When monoclinic MgZn4Se3Te2 (space group Cm, No. 8) ((001) plane strained biaxially by +2%) is calculated with r2SCAN, the E_strained − E_unstrained is 5.169 meV/atom and the mean in-plane stress σ∥ (positive = tensile) is 1.582 GPa.

We ran LDA on tetragonal W2Ag2CuAl3 (space group P4mm, No. 99) and found that its V/N is 15 Å^3/atom.

When HgGa4P4Se (space group R3m) is calculated with r²SCAN+rVV10 (remark: doubtful: it includes the strain energy of another functional's geometry), the formation energy per atom is -0.4 eV atom⁻¹.

We ran r²SCAN+SOC on tetragonal NbPdGa (space group I4mm, No. 107) and found that its average DOS within approximately ±0.2 eV of the Fermi level is 0.378 states/eV per atom and its average vF is 5.178 10⁵ m/s.

When Fe3Co2 (space group Fmmm) is calculated with LDA (VWN), the net magnetic moment μ is 2.1 Bohr magnetons per atom.

When monoclinic Cd2Zn4SOTe4 (space group C2, No. 5) is calculated with TASK, the average electron effective mass is 0.15 m_0.

When tetragonal tantalum phosphide (space group I4_1md, No. 109) (uniaxially strained by -2.4% along [001]) is calculated with vdW-DF2 (remark: without LO-TO splitting), the highest phonon wavenumber at q = 0 (without LO–TO splitting) is 390 1/cm. Measurements on unstrained TaP (non-centrosymmetric body-centred tetragonal (NbAs type), I41md) find a highest zone-centre phonon of 410.9 cm⁻¹ (single crystal, 300 K, polarized micro-Raman).

When monoclinic In4Al3P6Sb (space group Cm, No. 8) is calculated with r²SCAN+rVV10, the calculated lowest direct band-gap energy E_dir is 1.474 eV.

When tetragonal ZrAgGa2 (space group P4/mmm, No. 123) (under 4.5 GPa pressure) is calculated with HSE06, the wavenumber of the lowest-lying optical phonon at the Brillouin zone centre (negative if imaginary) is 100.9 1/cm.

When cubic CdSn (space group Pm-3m, No. 221) is calculated with PBEsol, the average DOS within approximately ±0.2 eV of the Fermi level is 0.467 states/eV per atom, the isotropically averaged Drude plasma energy is 9.868 eV and the ⟨ρλ⟩ (orientational average) is 7.045 10⁻¹⁶ Ω m².

When hexagonal KNbSe2 (space group P6_3/mmc, No. 194) is calculated with PET-OMat-S+D3(BJ) (machine-learned potential), the V/N is 22 Å^3/atom. In the lab, it shows a volume of 22.34 Å³/atom (diffraction).

We ran r2SCAN on rhombohedral PbSc2RuO6 (space group R3, No. 146) ((0001) plane strained biaxially by -1%) (remark: without LO-TO splitting) and found that its highest phonon wavenumber at q = 0 (without LO–TO splitting) is 636 1/cm.